Relaxed structures from a DFT study of Sc on Y's site in YOF (R-3m)

They can include metastable forms and reference structures, such as a clean host or a free molecule. Learned potentials proposed many of the starting structures, and made any amorphous part.

A periodic cell (F22O22ScY21), relaxed in r2SCAN with forces of up to 0.19 eV/Å left:
66
Lattice="7.5924 -6.5752 0 -7.5924 -2.1917 6.2998 -1.8981 -7.6711 -6.2998" pbc="T T T"
F -0.017 -8.767 -5.609
Y 3.792 -13.153 -4.569
Y -1.899 -9.862 -4.569
Y 1.898 -9.861 -4.557
O 3.788 -10.984 -3.994
O -0.013 -10.946 -3.985
O -1.901 -7.668 -4.001
O 1.884 -7.662 -3.999
O 0.006 -13.142 -2.279
O -5.701 -9.864 -2.299
O 1.911 -9.866 -2.291
O 5.69 -9.859 -2.302
O -1.897 -9.742 -2.281
O -3.691 -6.637 -2.277
O -0.103 -6.644 -2.281
Sc -1.898 -7.674 -1.92
Y 3.821 -10.979 -1.721
Y -3.798 -10.935 -1.731
Y 0.004 -10.928 -1.722
Y -5.667 -7.681 -1.72
Y 1.88 -7.681 -1.729
Y 5.685 -7.664 -1.746
Y -0.023 -4.406 -1.721
F 1.937 -12.065 -0.709
F -5.698 -12.045 -0.684
F -1.906 -12.012 -0.709
F -7.589 -8.772 -0.687
F -3.828 -8.792 -0.667
F 0.035 -8.787 -0.662
F 3.798 -8.772 -0.686
F 1.86 -5.501 -0.716
F -1.894 -5.44 -0.672
F -0.011 -2.196 -0.69
F -1.897 -14.238 0.677
F -3.805 -10.981 0.71
F 0.007 -10.996 0.688
F -5.706 -7.662 0.692
F -1.898 -7.666 0.668
F 1.923 -7.654 0.703
F 5.699 -7.664 0.691
F -3.799 -4.371 0.702
F 0.017 -4.377 0.696
F 3.768 -4.384 0.685
Y -1.901 -12.06 1.739
Y -7.591 -8.768 1.731
Y -3.786 -8.757 1.714
Y -0.016 -8.753 1.708
Y 3.793 -8.767 1.737
Y -5.7 -5.48 1.747
Y -1.897 -5.491 1.719
Y 1.9 -5.474 1.756
O -1.897 -9.866 2.28
O 1.888 -9.86 2.288
O -7.597 -6.599 2.313
O -3.799 -6.572 2.291
O 0.003 -6.57 2.292
O 3.813 -6.56 2.314
O -1.882 -3.281 2.303
O -3.8 -8.766 4.004
O -0.011 -8.759 4.004
O -5.706 -5.482 4.011
O -1.901 -5.475 4.008
Y -3.798 -6.573 4.559
Y 0 -6.568 4.559
Y -5.709 -3.287 4.555
F -1.907 -7.666 5.622

A periodic cell (F22O22ScY21, charge +2), relaxed in r2SCAN with forces of up to 0.14 eV/Å left:
66
Lattice="7.5924 -6.5752 0 -7.5924 -2.1917 6.2998 -1.8981 -7.6711 -6.2998" pbc="T T T"
F -0.126 -8.698 -5.493
Y 3.656 -13.068 -4.787
Y -1.937 -9.912 -4.559
Y 1.849 -9.821 -4.543
O -2.003 -7.615 -4.064
O -0.043 -10.97 -4.01
O 3.74 -10.98 -3.959
O 1.884 -7.621 -3.993
O 1.924 -14.168 -3.906
O -2.861 -7.108 -2.957
O -5.722 -9.898 -2.259
O 1.87 -9.818 -2.265
O 5.708 -9.824 -2.292
O -0.046 -13.152 -2.242
O -1.84 -9.734 -2.242
O -0.1 -6.695 -2.23
Y 5.708 -7.646 -1.756
Y -0.003 -10.954 -1.744
Y -3.798 -10.914 -1.705
Y 3.822 -10.772 -1.698
Y -5.839 -7.784 -1.67
Y 1.904 -7.64 -1.713
Y -0.054 -4.423 -1.706
Sc -1.67 -7.813 -1.449
F 2.339 -12.299 -1.079
F -3.772 -8.533 -0.757
F -2.096 -5.592 -0.77
F -1.933 -11.983 -0.676
F 3.792 -8.731 -0.693
F 1.839 -5.495 -0.691
F -5.763 -12.025 -0.625
F -7.617 -8.784 -0.646
F 0.043 -8.802 -0.587
F -0.015 -2.206 -0.646
F 0.164 -11.119 0.577
F 3.722 -4.376 0.648
F -1.934 -14.213 0.67
F -3.836 -10.9 0.681
F -1.844 -7.678 0.662
F -5.752 -7.624 0.696
F 1.944 -7.644 0.746
F 5.647 -7.639 0.671
F -0.094 -4.41 0.667
F -3.845 -4.323 0.698
Y -1.901 -12.065 1.729
Y -3.79 -8.754 1.733
Y -1.932 -5.46 1.75
Y 0.034 -8.754 1.788
Y -7.577 -8.721 1.772
Y 3.788 -8.745 1.78
Y -5.694 -5.48 1.793
Y 1.866 -5.481 1.764
O -1.862 -9.872 2.246
O 1.888 -9.865 2.341
O -7.619 -6.596 2.345
O -3.797 -6.571 2.281
O -0.032 -6.561 2.308
O -1.901 -3.259 2.327
O -3.79 -8.754 3.992
O -0.008 -8.743 4.044
O -5.738 -5.5 4.018
O -1.941 -5.426 4.025
Y -3.836 -6.55 4.545
Y -0.048 -6.536 4.569
Y -5.739 -3.318 4.605
F -1.936 -7.635 5.563

A periodic cell (F22O22ScY21, charge +4), relaxed in r2SCAN with forces of up to 0.15 eV/Å left:
66
Lattice="7.5924 -6.5752 0 -7.5924 -2.1917 6.2998 -1.8981 -7.6711 -6.2998" pbc="T T T"
F -0.341 -8.58 -5.305
Y 3.616 -13.047 -4.827
Y -1.928 -10.011 -4.588
Y 1.868 -9.828 -4.543
O 1.923 -14.192 -3.959
O -0.007 -10.993 -4.013
O 3.748 -10.985 -3.975
O 1.911 -7.635 -4.015
O -2.315 -7.444 -3.509
O -3.271 -6.862 -2.654
O -0.025 -13.171 -2.283
O -5.706 -9.892 -2.305
O 1.902 -9.819 -2.266
O 5.713 -9.826 -2.325
O -1.827 -9.744 -2.283
O -0.098 -6.703 -2.297
Y 5.721 -7.65 -1.763
Y 0.035 -10.978 -1.745
Y -3.806 -10.915 -1.697
Y 3.844 -10.803 -1.7
Y -5.789 -7.773 -1.709
Y 1.922 -7.646 -1.726
Y -0.041 -4.407 -1.727
Sc -1.65 -7.82 -1.492
F 2.243 -12.243 -1.005
F -1.907 -12.043 -0.69
F -7.569 -8.797 -0.677
F -3.779 -8.66 -0.745
F 3.859 -8.722 -0.681
F -1.985 -5.528 -0.747
F 1.834 -5.498 -0.736
F 0.029 -2.237 -0.678
F -5.836 -11.959 -0.586
F 0.028 -8.779 -0.635
F 0.138 -11.062 0.588
F -1.856 -7.69 0.628
F 3.72 -4.365 0.613
F -1.911 -14.365 0.734
F -3.802 -10.958 0.686
F 1.94 -7.661 0.711
F -5.731 -7.638 0.682
F 5.818 -7.592 0.742
F -0.046 -4.412 0.692
F -3.827 -4.337 0.684
Y -1.891 -12.07 1.708
Y -3.765 -8.778 1.696
Y 0.037 -8.768 1.747
Y 3.807 -8.759 1.747
Y -7.503 -8.68 1.723
Y -5.676 -5.471 1.73
Y -1.929 -5.493 1.718
Y 1.867 -5.507 1.73
O -1.853 -9.88 2.252
O 1.903 -9.858 2.325
O -7.594 -6.573 2.322
O -3.792 -6.59 2.262
O -0.032 -6.579 2.307
O -1.902 -3.301 2.327
O -3.782 -8.761 3.967
O 0 -8.748 4.012
O -5.716 -5.49 3.964
O -1.95 -5.432 4.017
Y -3.844 -6.56 4.521
Y -0.033 -6.548 4.561
Y -5.726 -3.304 4.568
F -1.94 -7.639 5.537

A periodic cell (F22O22ScY21, charge -2), relaxed in r2SCAN with forces of up to 0.10 eV/Å left:
66
Lattice="7.5924 -6.5752 0 -7.5924 -2.1917 6.2998 -1.8981 -7.6711 -6.2998" pbc="T T T"
F -0.027 -8.793 -5.609
Y 3.822 -13.171 -4.568
Y -1.888 -9.861 -4.563
Y 1.899 -9.92 -4.56
O 1.894 -7.808 -4.064
O -0.013 -10.969 -3.971
O 3.792 -11.01 -3.989
O -1.902 -7.685 -3.981
O 0.011 -13.158 -2.264
O -5.691 -9.868 -2.293
O 1.92 -9.88 -2.283
O 5.683 -9.863 -2.303
O -1.889 -9.797 -2.269
O -3.706 -6.629 -2.259
O -0.206 -6.71 -2.19
Sc -1.939 -7.723 -1.871
Y 1.873 -7.573 -1.795
Y 0.07 -4.475 -1.788
Y -3.802 -10.961 -1.722
Y 3.825 -10.964 -1.703
Y 0.03 -10.926 -1.701
Y -5.663 -7.682 -1.723
Y 5.722 -7.702 -1.734
F -5.684 -12.053 -0.672
F 1.93 -12.076 -0.696
F -1.894 -12.031 -0.703
F -7.577 -8.762 -0.657
F -3.823 -8.801 -0.668
F 0.047 -8.818 -0.654
F 3.811 -8.789 -0.655
F -0.02 -2.202 -0.663
F 1.876 -5.5 -0.597
F -1.895 -5.377 -0.642
F -5.698 -7.668 0.632
F -1.882 -7.662 0.604
F -1.915 -14.255 0.671
F -3.793 -10.997 0.683
F 0.011 -10.993 0.686
F 1.925 -7.665 0.704
F 5.7 -7.673 0.702
F -3.824 -4.375 0.715
F 0.045 -4.373 0.715
F 3.779 -4.414 0.685
Y -1.938 -12.029 1.742
Y -0.015 -8.772 1.701
Y 3.774 -8.793 1.732
Y -1.864 -5.483 1.708
Y -7.5 -8.723 1.83
Y -3.879 -8.719 1.789
Y -5.708 -5.594 1.825
Y 1.907 -5.492 1.773
O 1.879 -9.86 2.302
O -1.897 -9.842 2.277
O 0.015 -6.584 2.299
O 3.818 -6.573 2.317
O -7.716 -6.532 2.253
O -3.699 -6.529 2.251
O -1.888 -3.28 2.301
O -0.006 -8.75 4.018
O -1.891 -5.48 4.017
O -3.707 -8.837 4.061
O -5.702 -5.374 4.074
Y -3.892 -6.64 4.505
Y -0.017 -6.576 4.584
Y -5.707 -3.252 4.583
F -1.901 -7.672 5.638

A periodic cell (F22O22ScY21, charge -4), relaxed in r2SCAN with forces of up to 0.12 eV/Å left:
66
Lattice="7.5924 -6.5752 0 -7.5924 -2.1917 6.2998 -1.8981 -7.6711 -6.2998" pbc="T T T"
F -0.032 -8.786 -5.623
Y 3.857 -13.129 -4.586
Y -1.893 -9.855 -4.571
Y 1.865 -9.923 -4.576
O 1.889 -7.804 -4.074
O 2.038 -14.183 -4.043
O -0.03 -10.953 -3.973
O 3.785 -10.968 -4.002
O -1.897 -7.672 -3.978
O 1.923 -9.861 -2.293
O 5.67 -9.869 -2.299
O -1.893 -9.756 -2.256
O -3.715 -6.601 -2.27
O 0.001 -13.003 -2.192
O -5.604 -9.942 -2.231
O -0.226 -6.696 -2.168
Y -5.791 -7.741 -1.796
Sc -1.985 -7.685 -1.849
Y 1.86 -7.55 -1.806
Y 0.088 -4.455 -1.771
Y -3.768 -10.983 -1.723
Y 3.805 -10.967 -1.703
Y 0.02 -10.866 -1.692
Y 5.674 -7.719 -1.712
F 1.943 -12.052 -0.674
F -1.92 -12.014 -0.683
F -3.828 -8.768 -0.68
F -1.92 -5.397 -0.657
F -0.02 -2.215 -0.669
F -5.675 -12.072 -0.647
F -7.598 -8.761 -0.575
F 0.081 -8.797 -0.615
F 3.787 -8.775 -0.65
F 1.875 -5.485 -0.584
F -5.716 -7.676 0.617
F -1.91 -7.666 0.581
F 1.923 -7.643 0.619
F -1.901 -14.228 0.658
F -3.802 -10.96 0.686
F -0.025 -10.999 0.676
F 5.726 -7.659 0.677
F 0.019 -4.358 0.693
F 3.768 -4.398 0.691
F -3.812 -4.347 0.703
Y -1.938 -11.998 1.734
Y -1.91 -5.423 1.702
Y -3.873 -8.714 1.771
Y 0.067 -8.707 1.776
Y 3.658 -8.718 1.813
Y -5.722 -5.614 1.808
Y 1.904 -5.604 1.85
Y -7.504 -8.713 1.85
O 1.853 -9.991 2.244
O -3.718 -6.531 2.245
O -0.109 -6.514 2.238
O -1.912 -9.832 2.282
O -7.731 -6.525 2.265
O -1.88 -3.245 2.305
O -1.904 -5.48 4.007
O -3.726 -8.817 4.056
O -0.116 -8.808 4.07
O -5.695 -5.359 4.071
Y -3.889 -6.612 4.514
Y 0.08 -6.621 4.509
Y -5.718 -3.152 4.516
F -1.92 -7.645 5.642

A periodic cell (F22O22ScY21, charge -3, atomic moments summing to 0.6 μB), relaxed in r2SCAN with forces of up to 0.13 eV/Å left:
66
Lattice="7.5924 -6.5752 0 -7.5924 -2.1917 6.2998 -1.8981 -7.6711 -6.2998" pbc="T T T"
F -0.029 -8.788 -5.616
Y -1.904 -9.843 -4.569
Y 3.763 -13.133 -4.522
Y 1.906 -9.964 -4.527
O 1.888 -7.813 -4.067
O 3.863 -10.951 -4.027
O -0.061 -10.929 -3.991
O -1.905 -7.676 -3.984
O -5.685 -9.866 -2.29
O 5.692 -9.857 -2.31
O -1.891 -9.807 -2.272
O 1.931 -9.802 -2.257
O -0.054 -13.191 -2.228
O -3.637 -6.656 -2.225
O -0.195 -6.693 -2.196
Sc -1.913 -7.742 -1.877
Y -5.658 -7.607 -1.768
Y 1.871 -7.558 -1.79
Y 0.068 -4.466 -1.786
Y -3.801 -10.952 -1.718
Y 0.085 -10.96 -1.735
Y 3.785 -10.991 -1.746
Y 5.721 -7.709 -1.731
F -5.681 -12.049 -0.663
F -1.899 -12.022 -0.699
F -7.579 -8.769 -0.653
F -3.816 -8.79 -0.667
F 0.039 -8.82 -0.665
F 3.824 -8.796 -0.653
F -0.016 -2.202 -0.666
F 1.927 -12.064 -0.627
F 1.882 -5.492 -0.588
F -1.887 -5.351 -0.64
F -5.699 -7.669 0.619
F -1.862 -7.647 0.603
F 3.786 -4.408 0.643
F -1.912 -14.257 0.668
F -3.792 -10.972 0.678
F 0.014 -10.978 0.682
F 1.91 -7.673 0.689
F 5.708 -7.67 0.689
F -3.818 -4.39 0.712
F 0.052 -4.373 0.711
Y -1.911 -12.004 1.726
Y -0.008 -8.76 1.698
Y 3.774 -8.821 1.723
Y -1.846 -5.481 1.701
Y -7.5 -8.726 1.82
Y -3.894 -8.723 1.784
Y -5.698 -5.601 1.83
Y 1.964 -5.461 1.812
O -7.705 -6.532 2.248
O -3.684 -6.534 2.242
O 1.875 -9.865 2.304
O -1.896 -9.822 2.275
O 3.814 -6.67 2.27
O 0.023 -6.581 2.301
O -1.885 -3.284 2.297
O -0.004 -8.757 4.018
O -1.9 -5.476 4.016
O -3.705 -8.841 4.061
O -5.698 -5.367 4.081
Y -3.896 -6.642 4.497
Y -0.038 -6.583 4.594
Y -5.692 -3.241 4.589
F -1.911 -7.676 5.641

A periodic cell (F22O22ScY21, charge -1, atomic moments summing to 0.7 μB), relaxed in r2SCAN with forces of up to 0.16 eV/Å left:
66
Lattice="7.5924 -6.5752 0 -7.5924 -2.1917 6.2998 -1.8981 -7.6711 -6.2998" pbc="T T T"
F -0.001 -8.77 -5.624
Y -1.907 -9.865 -4.559
Y 1.882 -9.847 -4.566
Y 3.821 -13.136 -4.538
O -1.906 -7.711 -4.062
O -0.019 -10.952 -4
O 3.746 -10.953 -4.019
O 1.897 -7.658 -4.016
O -0.013 -13.133 -2.284
O -5.715 -9.867 -2.305
O 1.905 -9.871 -2.304
O 5.684 -9.82 -2.268
O -1.903 -9.743 -2.287
O -3.819 -6.658 -2.259
O 0.014 -6.656 -2.265
Sc -1.904 -7.502 -1.947
Y 3.832 -11.013 -1.757
Y -0.055 -4.436 -1.751
Y -3.78 -10.904 -1.73
Y -0.022 -10.902 -1.726
Y -5.708 -7.682 -1.718
Y 1.902 -7.694 -1.732
Y 5.687 -7.654 -1.731
F -5.695 -12.041 -0.692
F -1.912 -12.01 -0.71
F 1.905 -12.042 -0.692
F -7.607 -8.771 -0.679
F 3.785 -8.78 -0.681
F -1.906 -5.514 -0.668
F 1.877 -5.48 -0.696
F -0.009 -2.191 -0.685
F -3.875 -8.803 -0.644
F 0.066 -8.796 -0.643
F -1.896 -14.216 0.65
F -3.794 -10.986 0.702
F -0.016 -10.989 0.692
F -1.905 -7.678 0.684
F 5.672 -7.67 0.681
F -5.724 -7.649 0.694
F 1.919 -7.647 0.701
F -3.785 -4.382 0.687
F -0.012 -4.389 0.68
F 3.771 -4.38 0.678
Y -3.787 -8.762 1.707
Y -0.031 -8.761 1.701
Y 3.789 -8.759 1.732
Y -5.694 -5.472 1.734
Y -1.905 -5.494 1.727
Y 1.9 -5.472 1.743
Y -1.907 -12.093 1.767
Y -7.626 -8.749 1.762
O -1.905 -9.871 2.292
O 1.88 -9.855 2.279
O -7.563 -6.558 2.294
O -3.803 -6.572 2.294
O -0.001 -6.569 2.289
O 3.793 -6.563 2.3
O -1.899 -3.283 2.3
O -3.794 -8.757 4.011
O -0.01 -8.755 4.003
O -5.708 -5.479 4.011
O -1.902 -5.47 4.006
Y -3.808 -6.565 4.566
Y -0.007 -6.56 4.557
Y -5.714 -3.292 4.561
F -1.902 -7.654 5.633

A periodic cell (F22O22ScY21, charge +1, atomic moments summing to 0.9 μB), relaxed in r2SCAN with forces of up to 0.24 eV/Å left:
66
Lattice="7.5924 -6.5752 0 -7.5924 -2.1917 6.2998 -1.8981 -7.6711 -6.2998" pbc="T T T"
F -0.122 -8.702 -5.52
Y 3.729 -13.118 -4.679
Y -1.925 -9.876 -4.54
Y 1.88 -9.844 -4.548
O 3.776 -10.996 -3.994
O -0.019 -10.948 -3.988
O 1.879 -7.647 -4
O -2.007 -7.609 -3.914
O -0.002 -13.16 -2.283
O -5.712 -9.881 -2.318
O 1.916 -9.86 -2.286
O 5.699 -9.832 -2.33
O -3.515 -6.737 -2.337
O -0.093 -6.661 -2.251
O -1.865 -9.751 -2.248
Y 5.699 -7.658 -1.763
Y 0.022 -10.956 -1.729
Y -3.808 -10.942 -1.711
Y 3.853 -10.925 -1.742
Y -5.703 -7.734 -1.731
Sc -1.769 -7.75 -1.701
Y 1.905 -7.676 -1.725
Y -0.023 -4.39 -1.711
F 2.076 -12.149 -0.825
F -1.909 -12.016 -0.707
F -7.568 -8.781 -0.69
F -3.87 -8.797 -0.661
F 0.038 -8.793 -0.657
F 3.812 -8.782 -0.702
F 1.856 -5.494 -0.717
F -1.907 -5.386 -0.665
F -0.003 -2.206 -0.687
F -5.748 -12.006 -0.648
F -1.897 -7.657 0.527
F 0.067 -11.048 0.64
F -1.888 -14.25 0.667
F -3.809 -10.989 0.717
F 1.938 -7.65 0.699
F 5.703 -7.662 0.676
F -5.74 -7.649 0.703
F -3.818 -4.358 0.713
F 0.011 -4.356 0.713
F 3.753 -4.373 0.664
Y -1.893 -12.054 1.717
Y -3.798 -8.766 1.71
Y 0.005 -8.753 1.717
Y 3.789 -8.77 1.732
Y -5.689 -5.484 1.749
Y -1.909 -5.471 1.723
Y 1.882 -5.472 1.748
Y -7.594 -8.735 1.761
O -1.879 -9.849 2.242
O 1.875 -9.857 2.292
O -7.601 -6.593 2.332
O -3.781 -6.588 2.272
O -0.021 -6.573 2.276
O 3.819 -6.54 2.319
O -1.885 -3.278 2.32
O -3.791 -8.768 3.999
O -0.013 -8.749 4.008
O -5.696 -5.483 3.996
O -1.919 -5.464 4.019
Y -3.808 -6.572 4.545
Y -0.008 -6.562 4.552
Y -5.721 -3.29 4.555
F -1.914 -7.656 5.621

A periodic cell (F22O22ScY21, charge +3, atomic moments summing to 0.9 μB), relaxed in r2SCAN with forces of up to 0.92 eV/Å left:
66
Lattice="7.5924 -6.5752 0 -7.5924 -2.1917 6.2998 -1.8981 -7.6711 -6.2998" pbc="T T T"
F -0.166 -8.681 -5.436
Y 3.585 -13.012 -4.864
Y -1.915 -9.994 -4.588
Y 1.845 -9.813 -4.534
O -2.109 -7.562 -4.063
O -0.041 -10.994 -4.007
O 1.902 -7.62 -3.992
O 1.973 -14.142 -3.883
O 3.735 -11.008 -3.943
O -2.841 -7.12 -2.987
O -5.708 -9.88 -2.25
O 1.868 -9.813 -2.267
O 5.704 -9.843 -2.284
O -1.811 -9.689 -2.263
O -0.131 -6.735 -2.266
O -0.043 -13.163 -2.243
Y 5.716 -7.657 -1.752
Y 0.011 -10.967 -1.733
Y -3.796 -10.914 -1.698
Y 3.807 -10.755 -1.668
Y 1.918 -7.638 -1.71
Y -0.048 -4.424 -1.726
Y -5.848 -7.773 -1.648
Sc -1.61 -7.844 -1.359
F 2.278 -12.257 -1.009
F -3.736 -8.488 -0.797
F -2.146 -5.675 -0.833
F -1.925 -11.981 -0.685
F 3.802 -8.718 -0.677
F 1.813 -5.51 -0.709
F -5.778 -12.001 -0.609
F -7.61 -8.79 -0.63
F 0.075 -8.798 -0.553
F 0 -2.226 -0.643
F 0.146 -11.104 0.6
F 3.679 -4.359 0.618
F -1.939 -14.242 0.685
F -3.823 -10.904 0.688
F -1.826 -7.694 0.706
F -5.729 -7.645 0.697
F 5.69 -7.625 0.694
F -0.112 -4.436 0.657
F -3.8 -4.317 0.705
F 1.973 -7.634 0.772
Y -1.89 -12.064 1.734
Y -3.766 -8.762 1.75
Y -7.503 -8.708 1.742
Y 0.053 -8.766 1.818
Y 3.81 -8.744 1.794
Y -5.684 -5.47 1.777
Y -1.936 -5.47 1.771
Y 1.857 -5.502 1.774
O -1.848 -9.885 2.265
O 1.916 -9.866 2.344
O -7.607 -6.605 2.332
O -3.799 -6.575 2.274
O -0.031 -6.564 2.32
O -1.881 -3.264 2.342
O -3.785 -8.758 3.995
O -5.746 -5.5 4.007
O -1.951 -5.422 4.034
O 0.002 -8.749 4.063
Y -3.853 -6.548 4.524
Y -0.049 -6.538 4.571
Y -5.726 -3.321 4.601
F -1.952 -7.631 5.538

A periodic cell (F22O22ScY21, charge +3, atomic moments summing to 0.9 μB), relaxed in r2SCAN with forces of up to 0.46 eV/Å left:
66
Lattice="7.5924 -6.5752 0 -7.5924 -2.1917 6.2998 -1.8981 -7.6711 -6.2998" pbc="T T T"
F -0.381 -8.573 -5.234
Y 3.596 -13.036 -4.836
Y 1.882 -9.835 -4.532
O 1.937 -14.208 -3.968
O 0.019 -11.028 -4.007
O 3.756 -10.996 -3.979
O 1.936 -7.641 -4.028
O -2.43 -7.371 -3.362
O -3.392 -6.812 -2.548
O -0.018 -13.215 -2.267
O -5.686 -9.908 -2.296
O -1.807 -9.753 -2.298
O 1.922 -9.825 -2.254
O 5.723 -9.849 -2.312
O -0.114 -6.758 -2.313
Y 5.744 -7.672 -1.763
Y 0.065 -11.016 -1.743
Y -3.791 -10.948 -1.705
Y 3.854 -10.806 -1.693
Y -5.792 -7.794 -1.707
Y 1.941 -7.662 -1.733
Y -0.028 -4.43 -1.738
Sc -1.621 -7.879 -1.449
F 2.208 -12.233 -1.02
F -1.888 -12.067 -0.683
F -7.54 -8.842 -0.651
F -3.745 -8.693 -0.738
F -1.965 -5.545 -0.745
F 1.829 -5.532 -0.743
F 0.046 -2.265 -0.664
F -5.854 -11.947 -0.552
F 0.043 -8.824 -0.612
F 3.893 -8.731 -0.649
F 0.152 -11.1 0.59
F -1.836 -7.701 0.641
F 3.712 -4.375 0.597
F -3.781 -10.979 0.681
F 1.947 -7.679 0.704
F -5.702 -7.635 0.66
F -3.82 -4.365 0.673
F -0.029 -4.448 0.685
F -1.901 -14.421 0.754
F 5.89 -7.576 0.782
Y -1.875 -12.076 1.717
Y -3.739 -8.797 1.714
Y -7.451 -8.683 1.705
Y -1.926 -5.507 1.742
Y 1.87 -5.537 1.745
Y -0.009 -2.402 1.704
Y 0.055 -8.782 1.773
Y 3.819 -8.779 1.757
Y -5.661 -5.483 1.751
O -1.83 -9.898 2.248
O 1.924 -9.872 2.315
O -7.582 -6.593 2.319
O -3.781 -6.613 2.256
O -0.03 -6.594 2.31
O -1.894 -3.319 2.314
O -3.761 -8.794 3.983
O 0.017 -8.768 4.035
O -5.705 -5.511 3.981
O -1.95 -5.455 4.045
Y -3.836 -6.591 4.51
Y -0.034 -6.574 4.56
Y -5.714 -3.33 4.551
F -1.939 -7.663 5.551

A periodic cell (F22O22ScY21, charge -1, atomic moments summing to 0.6 μB), relaxed in r2SCAN with forces of up to 0.16 eV/Å left:
66
Lattice="7.5924 -6.5752 0 -7.5924 -2.1917 6.2998 -1.8981 -7.6711 -6.2998" pbc="T T T"
F -0.046 -8.742 -5.644
Y 3.761 -13.146 -4.616
Y -1.927 -9.915 -4.555
Y 1.896 -9.833 -4.604
O 0.04 -10.896 -4.066
O 3.772 -10.968 -4.036
O -1.939 -7.655 -4.029
O 1.86 -7.639 -4.033
O 0.038 -13.166 -2.288
O -5.727 -9.859 -2.324
O 1.884 -9.856 -2.329
O 5.662 -9.854 -2.32
O -1.915 -9.662 -2.276
O -3.741 -6.602 -2.32
O -0.118 -6.63 -2.315
Sc -1.946 -7.63 -1.938
Y -3.762 -10.95 -1.807
Y 3.776 -10.965 -1.751
Y -0.084 -10.946 -1.798
Y -5.682 -7.68 -1.755
Y 1.845 -7.681 -1.759
Y 5.668 -7.648 -1.76
Y -0.055 -4.398 -1.759
F 1.901 -12.051 -0.73
F -5.731 -12.033 -0.712
F -1.936 -12.017 -0.673
F -7.62 -8.758 -0.713
F -3.826 -8.755 -0.714
F 0.028 -8.791 -0.684
F 3.765 -8.76 -0.718
F -1.93 -5.457 -0.711
F 1.826 -5.487 -0.744
F -0.039 -2.187 -0.711
F -1.923 -14.235 0.645
F 5.665 -7.646 0.644
F -0.021 -4.369 0.625
F 3.753 -4.386 0.64
F -0.024 -10.996 0.657
F -3.822 -10.947 0.661
F -5.729 -7.659 0.656
F -1.928 -7.659 0.653
F 1.89 -7.631 0.659
F -3.836 -4.372 0.655
Y -1.927 -12.051 1.713
Y -7.631 -8.77 1.693
Y -0.046 -8.762 1.674
Y -3.804 -8.74 1.68
Y 3.741 -8.736 1.703
Y -5.721 -5.468 1.703
Y -1.89 -5.452 1.722
Y 1.829 -5.432 1.754
O -0.026 -6.618 2.239
O -1.992 -3.232 2.228
O -1.928 -9.863 2.26
O 1.856 -9.855 2.256
O -7.625 -6.59 2.276
O -3.833 -6.56 2.257
O 3.779 -6.542 2.274
O -3.827 -8.762 3.974
O -0.036 -8.747 3.979
O -5.746 -5.469 3.975
O -1.987 -5.496 3.995
Y -3.85 -6.568 4.535
Y -0.028 -6.5 4.498
Y -5.734 -3.269 4.536
F -1.928 -7.654 5.586

A periodic cell (F22O22ScY21, charge -2), relaxed in r2SCAN with forces of up to 0.14 eV/Å left:
66
Lattice="7.5924 -6.5752 0 -7.5924 -2.1917 6.2998 -1.8981 -7.6711 -6.2998" pbc="T T T"
F 0.009 -8.759 -5.59
Y 3.798 -13.215 -4.478
Y -1.977 -9.794 -4.476
Y 1.899 -9.846 -4.543
O 0.01 -10.914 -3.963
O 3.793 -10.939 -3.983
O -1.813 -7.593 -4.044
O 1.91 -7.641 -3.972
O 1.92 -9.825 -2.273
O 5.699 -9.816 -2.288
O 0.006 -13.133 -2.245
O -5.786 -9.89 -2.207
O -1.774 -9.835 -2.203
O -0.072 -6.603 -2.244
O -3.72 -6.448 -2.198
Sc -2.13 -7.789 -1.963
Y -3.779 -10.818 -1.767
Y -5.581 -7.69 -1.755
Y 0.045 -10.942 -1.692
Y 3.817 -10.898 -1.684
Y 1.844 -7.646 -1.686
Y 5.686 -7.638 -1.716
Y -0.036 -4.412 -1.688
F -5.683 -12.035 -0.651
F -1.908 -12.007 -0.655
F 1.918 -12.031 -0.655
F 1.876 -5.466 -0.677
F 0.113 -8.814 -0.582
F -7.605 -8.741 -0.635
F -3.762 -8.725 -0.604
F 3.799 -8.732 -0.637
F -1.894 -5.319 -0.596
F -0.03 -2.181 -0.644
F -1.895 -14.193 0.708
F 0.001 -10.989 0.742
F -3.798 -10.921 0.717
F -5.674 -7.639 0.708
F -1.883 -7.647 0.696
F 1.922 -7.62 0.733
F 5.688 -7.646 0.654
F -3.844 -4.35 0.742
F 0.039 -4.355 0.729
F 3.77 -4.353 0.698
Y 0.006 -8.731 1.738
Y -1.896 -5.503 1.742
Y -1.912 -12.044 1.751
Y -7.56 -8.731 1.774
Y -3.782 -8.735 1.765
Y 3.872 -8.689 1.836
Y -5.691 -5.438 1.777
Y 1.873 -5.421 1.785
O -1.898 -9.833 2.308
O 1.88 -9.831 2.334
O -7.593 -6.559 2.342
O -3.806 -6.554 2.331
O 0.004 -6.563 2.331
O 3.718 -6.482 2.296
O -1.9 -3.373 2.277
O -3.797 -8.739 4.045
O -0.024 -8.732 4.049
O -1.894 -5.459 4.042
O -5.702 -5.467 4.05
Y -3.782 -6.533 4.609
Y 0.007 -6.531 4.611
Y -5.738 -3.275 4.614
F -1.904 -7.639 5.669
